Computed values

BeHg4SSe4 [R3m] by MACE-MPA-0 (machine-learned potential) → VRH shear modulus G 13.35 GPa, Young's modulus E in the Hill approximation 36.61 GPa, elastic tensor component C11 62.19 GPa, elastic tensor component C12 37.47 GPa, elastic tensor component C13 33.26 GPa, elastic tensor component C33 98.16 GPa
GaNiTi2 [P4/mmm], on the lattice of Sc2NiGa by PBEsol+SOC → magnetic moment 0.28 μB per atom
hexagonal zirconium monoxide by PBEsol → enthalpy of formation -2.79 eV/atom
Ca2MnNi2 [C2/m] by PBEsol → V/N 18.5 Å^3/atom
ordered In0.25Al0.75Sb0.75As0.25 [R3m] by HSE06 → effective mass of electrons 0.10 m0
rock-salt HfN [Fm-3m] by PET-OMat-S (machine-learned potential) → V/N 11.6 Å^3/atom [experiment: volume 11.53 Å³/atom (diffraction)]
Ru2Cu2Zn3Cd [Fmmm], +1% biaxial strain in the (001) plane by PBEsol → lowest optical phonon frequency at Γ (imaginary shown as negative) 62.54 cm⁻¹
CeCoSiGe2 [I4mm] by PBEsol → electronic DOS in a window of about ±0.4 eV centered on the Fermi energy 1.915 states/eV per atom, maximum zone-centre vibrational frequency of the computational cell 403.4 cm⁻¹, alloy formation enthalpy from the I4mm parent compounds CeCoGe3 and CeCoSi3 20.61 meV/atom
ordered K0.5Li0.5CuBr2 [I222], +1% uniaxial strain along [010] by r2SCAN → lowest optical phonon frequency at Γ (imaginary shown as negative) 34.80 cm⁻¹
ordered HgBr1.5I0.5 [Cm] by r2SCAN+D3(BJ) → V/N 34.4 Å^3/atom
Nb2Ta3W [Cmmm] by PBEsol → incompressibility 214 GPa
WB2 [R-3m] by HSE06 (remark: without LO-TO splitting) → maximum zone-center phonon frequency (no LO-TO splitting) 929 cm⁻¹
LaRh2NiB [P4/mmm] by r2SCAN → e-ph resistivity at 300 K (I ∥ ab) 14.93 uOhm cm, phonon contribution to the c-axis resistivity at 300 K 24.73 uOhm cm, λ 0.178, mean free path of electrons at 300 K 36.12 nm
As2CaSrZn [Cmc21] by HSE06 → d_max from As to its first coordination shell 3.202 Å
NaLiPd3O4 [Imm2] by HISS → computed energy gap 2.86 eV
ordered Mg0.25Cd0.25Zn0.5O [P3m1] by PBEsol → V/N 12.8 Å^3/atom
Pr2AlNiO6 [R-3] by PBEsol → magnetic moment 0.50 μB per atom
Al2S2Se [Immm] by PBEsol → incompressibility 69 GPa
HfS5SeSn2 [P3m1] by rVV10 → incompressibility 37 GPa
Ti3Fe2Zn [P4/mmm] by HSE06 → lowest optical phonon frequency at Γ (imaginary shown as negative) 120.5 cm⁻¹
Fe2Na2OSe2 [I4/mmm] by CHGNet 0.3.0 (machine-learned potential) → VRH shear modulus G 11.46 GPa, Young's modulus E in the Hill approximation 31.98 GPa, elastic tensor component C11 90.07 GPa, elastic tensor component C12 62.71 GPa, elastic tensor component C13 29.96 GPa, elastic tensor component C33 59.17 GPa
ClFMg2O8Ru2 [Cm] by r2SCAN → enthalpy of formation -1.48 eV/atom
CoMnNiZn [F-43m] by LDA+SOC → magnetic moment 1.02 μB per atom
Al2In2NP3 [Amm2], on the lattice of In2Al2NAs3 by r2SCAN → mean nearest-neighbour (NN) spacing 2.280 Å, mean P-site bond distance (CN = 4) 2.501 Å